Simulation summary

Calculations on rhombohedral Ga3 Ge4 In1 O14 in No. 166 with r2SCAN meta-GGA yield a volume of 9.8 Å³/atom.
With r2SCAN meta-GGA, we obtain for NbV2SiC4 in P3m1 a volume of 11.8 Å³/atom.
With PET-OMAD-S (machine-learned potential), we obtain for rhombohedral nickel indium selenide Ni₃In₂Se₂ in No. 166 (-1.5% biaxial strain in the (11-20) plane) a volume of 16.3 Å³/atom.
With r2SCAN meta-GGA, we obtain for tetragonal As1 Bi2 Ga2 In1 in No. 119 a volume of 30.7 Å³/atom.
Calculations on chalcopyrite LiInTe2 in I-42d with DFT (PBEsol) yield a volume of 32.4 Å³/atom.
With HSE03, we obtain for tetragonal Mg₂Zr₂Ag intermetallic in No. 139 a volume of 21.4 Å³/atom.
With MS0, we obtain for MgScAlHfN4 in P2/m a volume of 10.4 Å³/atom.
Calculations on CuGaC4P4 in P-43m with r2SCAN meta-GGA yield a volume of 29.3 Å³/atom.
Calculations on L12 Fe3Pt in Pm-3m (+2.4% biaxial strain in the (110) plane) with DFT (PBEsol) yield a volume of 12.7 Å³/atom. Measurements on unstrained Fe3Pt (Pm-3m) find a volume of 14.49 Å³/atom (diffraction).
Calculations on triclinic lead hafnium zirconium oxide Pb₂HfZrO₆ in No. 1 with HSE06 hybrid DFT yield a volume of 14.5 Å³/atom.
Calculations on gamma-Ge3N4 in Fd-3m with TM yield a volume of 10.0 Å³/atom.
Calculations on monoclinic sodium copper zirconium telluride Na₂Cu₂ZrTe₄ in No. 12 with HSE06 hybrid DFT yield a volume of 26.0 Å³/atom.